DFT results

- Mg4ZnSe5 (space group R3m, #160), fixed Mg4ZnS5 cell: vdW-DF-cx calculated band gap 2.4 eV
- Mg2TiGa (space group P4/mmm, #123): vdW-DF3-opt2 E_f -0.1 eV atom⁻¹
- IrCuAl4 (space group C2/m, #12): MS0 volume 14 Å³ per atom
- HfRuNiSi2 (space group I-4m2): PET-OMat-S (machine-learned potential) volume 15 Å³ per atom
- RbCs2P (space group Fm-3m, #225): MACE-MPA-0 (machine-learned potential) minimum optical phonon frequency ω_min at the Γ point (imaginary modes negative) 62.56 cm-1
- PtTe2 (platinum ditelluride) (space group Pnnm, #58): optPBE-vdW volume 27 Å³ per atom [measured: PtTe2 (P-3m1): volume = 24.43 Å³/atom (diffraction)]
- Sr3Y4O9 (space group R3, #146): PBEsol εs 17
- MgHfO3 (magnesium hafnate) (space group R-3, #148): HLE17 calculated lowest direct bandgap 5.442 eV
- MgCo2Al3 (space group P4/mmm, #123), fixed MgRu2Al3 cell: PBEsol total magnetic moment per atom 0.2 μB/atom
- AgZn3InTe5 (space group P1, #1): r2SCAN (remark: without LO-TO splitting) maximum zone-center phonon frequency (no LO-TO splitting) 189 cm-1
- Hf2CrAuC (space group P4/mmm, #123), pressure: 4 GPa: HSE12s minimum optical phonon frequency ω_min at the Γ point (imaginary modes negative) 93.05 cm-1
- cinnabar (mercury(II) sulfide): LDA volume 22 Å³ per atom [measured: volume = 23.55 Å³/atom (diffraction)]
- Be3Cd2Zn2Te7 (space group R3m, #160): PBEsol (remark: without LO-TO splitting) maximum zone-center phonon frequency (no LO-TO splitting) 480 cm-1
- TiSi2-type titanium digermanide, -0.5% biaxial strain parallel to (001): r2SCAN calculated band gap 0.0 eV [measured: unstrained TiGe2 (Fddd): band gap = 0 eV (metallic, no gap)]
- MoWRh4Cu2 (space group Cmmm): LDA density of states within about 0.4 eV of the Fermi energy 0.575 states/eV per atom
- AgAu2PSe4 (space group I222, #23), pressure: 1.5 GPa: evGW0@r2SCAN calculated band gap 1.8 eV
- YPt2Cu (space group P4/mmm), on the lattice of YPt2Pd: r2SCAN (remark: without LO-TO splitting) maximum zone-center phonon frequency (no LO-TO splitting) 198 cm-1
- Ti4C3 (space group C2/m, #12), fixed V4C3 cell: HSE06 density of states within about 0.2 eV of the Fermi energy 0.206 states/eV per atom
- InGa4AlSb6 (space group P3m1, #156), uniaxially strained by -4.5% along [11-20], zero transverse strain: PBEsol minimum optical phonon frequency ω_min at the Γ point (imaginary modes negative) 24.30 cm-1
- SiS (silicon(II) sulfide) (space group Cmc2_1, #36), +3% biaxial strain parallel to (010): LDA (remark: doubtful: the cell's symmetry or starting geometry may have kept it from a lower structure; without LO-TO splitting) maximum zone-center phonon frequency (no LO-TO splitting) 567 cm-1
- Zr2Br5Cl (space group Amm2, #38): r2SCAN+D3(BJ) E_f -1.9 eV atom⁻¹
- rhombohedral tetraaluminium tricarbide (space group R-3m, #166), under uniaxial strain of +1.2% in the [11-20] direction: PBEsol volume 12 Å³ per atom [measured: unstrained Al4C3 (R-3m): volume = 11.42 Å³/atom (diffraction)]
- CaCdAsH (space group P6_3mc, #186): PBEsol (remark: doubtful) εs 16
- MgCd3Hg2Te6 (space group P3m1, #156), under uniaxial strain of +1.2% in the [1-100] direction: TPSSh calculated band gap 0.8 eV